formula	space group	case	method	remark	result	experiment
TaNb3B4	Pm-3m, cubic	uniaxial strain ε = -0.8% along [110]	r2SCAN+D3(BJ)	-	mean atomic volume 12.0 Å^3/atom	-
Sb2S3	R-3c	-	DFT (PBEsol)	-	density 4.344 g/cm3; mean NN distance 2.628 Å; unit-cell parameter a 7.127 Å; c-axis length 17.71 Å; mean distance between the antimony site and the 6 closest atoms 2.749 Å	Sb2S3 (Pnma): density = 4.6 g/cm³ (293 K)
Hf4CuAl	P4/mmm	-	r2SCAN-L	doubtful: it includes the strain energy of another functional's geometry	formation energy per atom -0.20 eV/atom	-
thiogallate-type cadmium aluminum selenide	-	+0.8% (001) biaxial strain	r2SCAN meta-GGA	-	mean atomic volume 26.2 Å^3/atom	unstrained CdAl2Se4 (I-4): volume = 25.20 Å³/atom (diffraction)